Zn2Sn2As3P (No. 5) by Boltzmann equation in r²SCAN+rVV10 → wave-like tunneling fraction of the lattice thermal conductivity at 300 K from the Boltzmann transport equation with r2SCAN 0.54 %, κ_L,max/κ_L,min at 300 K (r2SCAN, BTE) 1.11, smallest eigenvalue of the κ_L tensor at 300 K (r2SCAN-BTE) 17.53 W m⁻¹ K⁻¹, r2SCAN Boltzmann-equation mean phonon linewidth relative to frequency at 300 K 1.05 %, average lattice thermal conductivity at 300 K (r2SCAN+rVV10) 18.6 W m⁻¹ K⁻¹ [lab value: ZnSnP0.5As1.5 (alloy, I-42d): thermal conductivity = 2.8 W/(m K) (300 K, flash thermal diffusivity)]
Ba3Ru2O10 (No. 143) by r2SCAN → crystallographic density D_x 4.69 g/cm^3, energy relative to competing phases 55 meV per atom, cohesive energy (E_coh) 4.99 eV/atom
TaMo8Fe (No. 83), (501) face by r2SCAN → E_surf 3.10 J m⁻²
TiWO5 (I-4) by r²SCAN+U → high-frequency relative permittivity 5.63, lowest optic-mode frequency ω_opt,min -122 cm^-1, maximum phonon frequency ω_max at Γ (with NAC) 1017 cm^-1, maximum principal refractive index n_max 2.39, largest principal Born effective charge of W 11.82 e
CuMo2O7 (No. 5) by r2SCAN → enthalpy of formation -1.77 eV/atom
LiLuZn2Te4 (No. 160) by HSE06 with spin-orbit coupling where it matters, at 300 K → HSE06 electron DOS mass 1.56 m_0
Li3Ta3OS2F12 (No. 85) by r²SCANh → calculated smallest valence-to-conduction band separation at the same k-point 4.54 eV, calculated band-gap energy (incl. SOC) 4.39 eV, crystallographic density D_x 4.37 g/cm^3, energy relative to competing phases 44 meV per atom
V3BN (No. 63) by anisotropic Eliashberg theory in PBEsol → T_c obtained by solving the anisotropic Eliashberg equations 0.5 K
Ta2NbC2N (No. 194) by r2SCAN → shear modulus μ 213 GPa, Young's modulus of elasticity 527 GPa
MgZnSc6Ti8N16 (No. 25) by r2SCAN → calculated band-gap energy 0.00 eV
MnInAsO6 (No. 149) by r²SCAN+U → shear modulus μ 98 GPa, Young's modulus of elasticity 251 GPa
NaSbO2 (No. 9) by r²SCAN+rVV10 → crystallographic density D_x 4.83 g/cm^3, energy relative to competing phases 52 meV per atom, cohesive energy (E_coh) 4.02 eV/atom
Pb3LaTiNb3O14 (P1) by r2SCAN → bulk modulus B 118 GPa
Au5Si3 (No. 30) by r2SCAN → v_F (rms) 6.25 10⁵ m/s, plasma frequency for light polarized along a 3.97 eV, Drude plasma frequency for E ∥ b 4.20 eV, plasma frequency along the c axis 3.43 eV
AgScV2Te4 (Pmna) by r2SCAN → bulk modulus B 64 GPa
LiIrSn4 (I4/mcm) by r²SCAN+rVV10 → average volume per atom 20.5 Å³/atom [lab value: volume = 20.21 Å³/atom (diffraction)]